Computed values

r2SCAN meta-GGA run on B2 PdCu in Pm-3m finished: magnetization M = 0.00 μB per atom
PET-MAD corrected by r2SCAN, by heating in classical dynamics run on MgWO4 in I4_1/amd, temperature: 1200 finished: transition temperature Ttr for the first symmetry change of the mean structure (MD, DFT-corrected interatomic potential) = 112 K
r2SCAN+U run on Ba4Co3O9 in Imm2 finished: volumetric mass density = 6.27 g/cm³
DFT (PBE) run on double perovskite Ba2ScNbO6 finished: formation enthalpy = -3.12 eV atom⁻¹
HSE06 hybrid DFT run on PtAu2I2Cl2 in P-1 finished: calculated direct gap Eg^dir = 2.62 eV
DFT (PBE) run on NaLaTi2O6 in Pmma finished: volumetric mass density = 4.96 g/cm³, E_hull (compound itself excluded from the hull) = 3 meV per atom, atomization energy per atom = 6.49 eV atom⁻¹
HSE06 hybrid DFT run on NaAg(NO2)2 in Cm finished: calculated E_gap = 3.54 eV
r2SCAN+U+rVV10 run on WIBr2 in Cmcm finished: maximum local magnetic moment = 2.01 μ_B, magnetization = 0.00 T, E(lowest non-FM order) − E(FM) = -190 meV per magnetic atom
DD-r2SCANH with spin-orbit coupling run on half-Heusler TiCoSb in F-43m finished: Eg^dir − Eg (DD-r2SCANH) = 0.79 eV
an optimally tuned hybrid (PBE-based) run on NaLi2GaP2 in P-4m2 finished: tuned fraction of short-range exact exchange = 24.8 %, Wannier function spread (tuning orbital) = 2.76 Å²
r2SCAN meta-GGA run on CeNi5Ga3 in Cmcm finished: volumetric mass density = 8.02 g/cm³, E_hull (compound itself excluded from the hull) = 67 meV per atom, atomization energy per atom = 4.36 eV atom⁻¹, DOS at EF = 0.62 per eV per atom
r2SCAN meta-GGA run on RbNaEuNbO5 in P4/nmm finished: V/N = 15.0 Å^3/atom
r2SCAN meta-GGA run on Ni3Pt3GeSi2 in P-62m finished: modulus of elasticity in shear = 62 GPa, Young's modulus (Y) = 170 GPa
DFT (PBE) run on TlBe2I5 in P31m finished: volumetric mass density = 4.38 g/cm³, E_hull (compound itself excluded from the hull) = 40 meV per atom, atomization energy per atom = 2.57 eV atom⁻¹
r2SCAN meta-GGA run on MgBe3SiC3 in P21/m finished: formation enthalpy = -0.19 eV atom⁻¹
r2SCAN+rVV10 run on Na3Lu2Cl9 in P1 finished: V/N = 25.3 Å^3/atom
r2SCAN meta-GGA run on AgNbF6 in P4_2/mcm finished: V/N = 14.6 Å^3/atom
r2SCAN meta-GGA run on LaPtAs in P6_3/mmc finished: bulk modulus K = 110 GPa
vdW-DF-cx run on Lu2O2Se in P-3m1 finished: magnetization M = 0.00 μB per atom
r2SCAN+U+rVV10 fit to orders, Monte Carlo run on MnTcO3 in R3c finished: Néel temperature TN from a fit to the energies of magnetic orderings = 462 K
r2SCAN meta-GGA run on Ba2Cd15Zn2 in R-3m finished: magnetization M = 0.00 μB per atom
r2SCAN meta-GGA run on RbBe2F5 in P321 finished: formation enthalpy = -3.43 eV atom⁻¹
G0W0 with the Bethe-Salpeter equation (from r2SCAN) run on ordered Na0.5Li0.5BaH3 in Fm-3m finished: calculated optical gap E_opt from G_0W_0 plus the Bethe-Salpeter equation = 3.95 eV, lowest direct exciton energy (G0W0+BSE) = 3.95 eV, calculated binding energy of the exciton associated with the optical gap = 0.22 eV
r2SCAN+rVV10 run on BaCrSe3 in P21/c finished: formation enthalpy = -1.35 eV atom⁻¹
r2SCAN+rVV10 run on RaBaSiS4 in Pnma finished: V/N = 26.4 Å^3/atom
r2SCAN+rVV10 run on Rb6K2Pd3Sb8 in C2/m finished: formation enthalpy = -0.54 eV atom⁻¹
r2SCAN meta-GGA run on Th2MnAl4 in Cmcm finished: formation enthalpy = -0.42 eV atom⁻¹
r2SCAN+U+rVV10 run on LiMnGe2O6 in Cmce finished: formation enthalpy = -1.99 eV atom⁻¹
r2SCAN meta-GGA run on CsAlSi in P4/nmm finished: V/N = 29.2 Å^3/atom
r2SCAN meta-GGA run on delafossite CuRhO2 finished: calculated E_gap = 1.00 eV; vs measured: band gap = 1.9 eV (3-layer polytype, powder, absorption edge in diffuse reflectance)
r2SCAN meta-GGA run on Co3Ni4Sn in Fmmm finished: formation enthalpy = 0.06 eV atom⁻¹
r2SCAN+U run on FeTcF6 in P-1 finished: volumetric mass density = 4.23 g/cm³, E_hull (compound itself excluded from the hull) = -75 meV per atom